DFT results

crystal & space group & case & theory & result & lab value \\
\hline
Cu$_{3}$PSe$_{2}$S$_{2}$ & #31 & p-type carriers & HSE06+SOC & maximum S²σ/τ at room temperature 8.2 ×10¹⁰ W/(m K² s); maximum S²σ/τ at 600 K 26 ×10¹⁰ W/(m K² s); maximum S²σ/τ at 900 K 45 ×10¹⁰ W/(m K² s) & - \\
olivine-type Mg$_{2}$GeS$_{4}$ & - & T = 600 K & r²SCAN & κ$_{L}$ 2.2 W/(m K); κ$_{lat}$ without phonon-isotope scattering 2.2 W/(m K); κ$_{ph}$ with boundary scattering for 100 nm grains 1.8 W/(m K); thermal diffusivity of the lattice 1.1 mm²/s; isochoric volumetric heat capacity 1.95 MJ/(m³ K); C$_{v}$-weighted anharmonic phonon linewidth as % of frequency 4.1 & - \\
L10 MnPt & - & - & r²SCAN & mean vibrational wavenumber of the Mn sublattice 200 cm-1; mean vibrational wavenumber of the Pt sublattice 114 cm-1 & - \\
LiCu2P2 & I4/mmm & - & r²SCAN & mean atomic volume 14.1 Å³ per atom & volume 14.43 Å³/atom (diffraction) \\